DFT results

Fe1 Ni1 O3 (space group R-3) by r²SCAN → density of states within about 0.2 eV of the Fermi level 0.297 states/eV per atom, spin polarisation near the Fermi level 99.98 %, largest spin moment on one atom 3.401 μB
CuCo3PtNi3 (space group P-4m2) by WC → density of states within about 0.2 eV of the Fermi level 1.148 states/eV per atom, spin polarisation near the Fermi level -67.63 %, largest spin moment on one atom 1.779 μB
Ge3 Pb1 Sn4 (space group P3m1) by SevenNet-l3i5 (machine-learned potential) → shear modulus (Hill average) 10.51 GPa, Young's modulus (Hill average) 29.31 GPa, elastic constant C11 58.74 GPa, elastic constant C12 36.10 GPa, elastic constant C13 40.46 GPa, elastic constant C33 70.14 GPa
Fe1 Ga1 O6 Sb2 (space group R3), -1% biaxial strain parallel to (0001) by PBEsol → strain normal to the (0001) plane 0.316 %
Al2 In1 O6 Sc1 (space group P-3m1) by PBE → calculated band gap 3.03 eV
Al2 B2 N3 Sb1 (space group Amm2), pressure: 4 GPa by r²SCAN+rVV10 → density of states within about 0.2 eV of the Fermi level 0.151 states/eV per atom
GaN, sheet by LAK → electron affinity 2.98 eV
Ag1 Li1 Nb1 Zr1 (space group Pmm2), -1% biaxial strain parallel to (100) by PET-OMat-S (machine-learned potential) → volume 18.0 Å³/atom
lutetium pyrosilicate (space group C2/m) by HSE06@PBE → calculated smallest direct gap 6.667 eV; vs experimental value: optical gap = 7.15 eV (10 K, exciton peak in synchrotron VUV luminescence excitation)
S1 Se3 Sn1 Zr1, 2D sheet by PBE → calculated band gap 0.00 eV
low cristobalite (silica), +2.4% [100] uniaxial strain, lateral dimensions fixed by PBEsol → mean electron effective mass 0.55 m_e; vs experimental value: SiO2 (amorphous): electron mass = 0.5 m_e (film, tunnelling effective mass, thermally grown thin oxide, Fowler-Nordheim tunnelling)
Ba2 Fe3 K1 O6 (space group Fmmm) by PBE+U → net magnetic moment 0.00 μB/atom
B1 lithium chloride, +2.4% biaxial strain parallel to (110) by rSCAN → mean electron effective mass 0.47 m_e
Cs2LiOs2O6 (space group R-3) by PBE → net magnetic moment 0.05 μB/atom
MnZn3 (space group P4/mmm), +2.25% biaxial strain in the (100) plane by WC → net magnetic moment 0.00 μB/atom
Ge1 S2 Se2 Si1 (space group C2), +0.5% uniaxial strain parallel to [001] by LDA → lattice constant a 7.814 Å, lattice constant b 9.111 Å, lattice constant c 5.459 Å, density 3.835 g/cm³, mean distance to the nearest neighbour 2.197 Å, shortest distance from Ge to its first shell of neighbours 2.240 Å